Calculated properties

[MACE-MPA-0 (machine-learned potential)] Cr4O4Br3Cl, 2D slab: E_mix (reference: CrOBr and CrOCl sheets of the same type) = 0.408 meV per atom
[rev-vdW-DF2] orthorhombic lead bromide (space group Cmce, orthorhombic): unit-cell parameter a = 4.463 Å, unit cell dimension b = 7.526 Å, c-axis length = 12.93 Å, volumetric mass density = 5.613 g/cm^3, average distance from each atom to its closest neighbor = 3.050 Å, average interlayer spacing = 6.464 Å; vs measured: PbBr2 (Pnma): density = 6.67 g/cm³ (given as specific gravity)
[r2SCAN+rVV10] rhombohedral NbSiC2 (space group R3m, rhombohedral), (11-20) face, thickness t = 8.0 Å (remark: doubtful: it includes the strain energy of another functional's geometry): surface formation energy = 2.04 J m⁻²
[DFT-r2SCAN] Ge2Sb2Se5, neutral antimony-on-germanium antisite (Sb(Ge)) in a sheet, 36-atom supercell: out-of-plane distance between the outermost atoms = 13.47 Å, mean radial shift ⟨Δr⟩ of the defect's first neighbours (negative if inward) = 0.057 Å, max. displacement of host atoms = 0.157 Å
[HSE06@PBE] monoclinic InAl2N3 (space group Cm, monoclinic): calculated largest gap near E_F = 2.791 eV, calculated HOMO-LUMO energy gap ΔE_HL = 2.791 eV
[PET-MAD-S 1.6+D3(BJ) (machine-learned potential)] orthorhombic AlGa2As3 (space group Cmc2_1, orthorhombic), (010) face, thickness t = 6.9 Å: surface formation energy = 0.78 J m⁻²
[DFT-PBE] monoclinic Si3CGe2 (space group Cm, monoclinic), substitutional boron on the carbon site (B(C)) (site 1 of 2), substituted fraction x = 1/6: electronic DOS in a window of about ±0.4 eV centered on the Fermi energy = 0.122 states/eV per atom
[DFT-r2SCAN] hexagonal LiHg3 (space group P6_3/mmc, hexagonal), +1.2% biaxial strain in the (0001) plane: electronic DOS in a window of about ±0.4 eV centered on the Fermi energy = 0.270 states/eV per atom
[DFT-r2SCAN] tetragonal CuAgGa2Se4 (space group I-4, tetragonal): calculated band gap E_g = 0.57 eV
[DFT-PBEsol] rhombohedral GaAlP2 (space group R3m, rhombohedral), substitutional indium on the aluminum site (In(Al)), substituted fraction x = 1/7: unit-cell parameter a = 3.857 Å, c-axis length = 19.42 Å, doped-site bond distance d_avg, averaged over the 4 nearest neighbours = 2.544 Å, volumetric strain based on volume per atom = 1.430 %
[PBEsol+D3] gallium phosphide: mean atomic volume = 20.1 Å3/atom; vs measured: volume = 20.24 Å³/atom (diffraction)
[DFT-PBEsol] Ti3CN2 (space group Immm): E_f = -1.65 eV atom⁻¹
[MACE-MPA-0 (machine-learned potential)] orthorhombic CoCuSi2 (space group Pmn2_1, orthorhombic), (010) face, thickness t = 5.2 Å: surface formation energy = 1.64 J m⁻²
[DFT (LDA)] trigonal MoSTe (space group P-3m1, trigonal), 2D slab, N = 2 layers: conduction band minimum below the vacuum level = 5.25 eV
[DFT-PBE] W2Mo (space group P-3m1), (10-10) surface, 11.5 Å film: electronic DOS in a window of about ±0.2 eV centered on the Fermi energy = 0.660 states/eV per atom
[DFT-PBE] rhombohedral SrZrO2 (space group R3m, rhombohedral) (remark: doubtful): hole effective mass (harmonic mean over directions) = 1.349 mₑ
[DFT-PBEsol] orthorhombic SrCa2MgPb2 (space group Pmn2_1, orthorhombic), substitutional gallium on the lead site (Ga(Pb)) (7-fold site), Ga doping level: 25% (remark: doubtful): net spin magnetic moment per cell = 0.270 μB, maximum spin magnetic moment on a single atom = 0.029 μB
[HSE06@PBE] monoclinic InGaSe2 (space group Cm, monoclinic), 2D slab, N = 2 layers: calculated band gap E_g = 1.85 eV
[DFT-PBE] ScBN2 (space group C2/m), (001) surface, 4.9 Å film: WF = 4.52 eV
[DFT-PBE] cubic perovskite potassium tantalate, neutral vacant oxygen site (Va(O)), 40-atom supercell: mean radial shift ⟨Δr⟩ of the defect's first neighbours (negative if inward) = 0.071 Å, max. displacement of host atoms = 0.071 Å
[DFT (LDA)] monoclinic NbMoS4 (space group Cm, monoclinic): electronic DOS in a window of about ±0.2 eV centered on the Fermi energy = 0.492 states/eV per atom
[DFT-r2SCAN] molybdenum ditelluride, 2D slab: ionization potential = 5.02 eV
[DFT-PBEsol] nickel, (111) face, thickness t = 8.0 Å: average distance from each atom to its closest neighbor = 2.431 Å, film thickness measured between the outermost atomic centers = 5.949 Å, separation of the closest pair of atoms = 2.431 Å
[DFT-PBE] tetragonal Ta3B2 (space group P4/mbm, tetragonal): unit-cell parameter a = 6.202 Å, c-axis length = 3.298 Å; vs measured: a = 6.176, c = 3.284 Å (U3Si2 type)
[PW91] orthorhombic RuMo3Si8 (space group Cmmm, orthorhombic), neutral vacant silicon site (Va(Si)) (next to 3 Mo, 1 Ru and 4 Si), relative to the pure elements, supercell of 24 atoms (remark: doubtful: it includes the strain energy of another functional's geometry): defect formation energy = 1.21 eV
[DFT-PBE] rhombohedral KNbO3 (space group R3m), Sr substituting for K, 25% Sr: unit-cell parameter a = 5.704 Å, c-axis length = 6.986 Å, doped-site bond distance d_avg, averaged over the 12 nearest neighbours = 2.811 Å, volumetric strain based on volume per atom = -2.108 %
[MACE-MPA-0 (machine-learned potential)] rhombohedral Ce2PAs (space group R-3m, rhombohedral): bulk elastic modulus = 65 GPa
[PBE+D4] trigonal Bi6Te5Se (space group P3m1, trigonal): E_f = -0.23 eV atom⁻¹
[r2SCAN+SOC] monoclinic TaWSi4 (space group C2/m, monoclinic), neutral vacant silicon site (Va(Si)) (next to 5 Si, 3 Ta and 2 W), 36-atom supercell: electronic DOS in a window of about ±0.4 eV centered on the Fermi energy = 0.293 states/eV per atom
[revPBE] VFe3N (space group P4/mmm) (remark: doubtful): electronic DOS in a window of about ±0.4 eV centered on the Fermi energy = 1.018 states/eV per atom, near-E_F spin polarization = -18.76 %, maximum spin magnetic moment on a single atom = 2.386 μB
[HSE03] h-ScN (space group P63/mmc), (11-20) surface, 5.5 Å film: conduction band minimum below the vacuum level = 1.90 eV
[DFT-r2SCAN] orthorhombic SnSi2Ge (space group Fmm2, orthorhombic): bulk elastic modulus = 68 GPa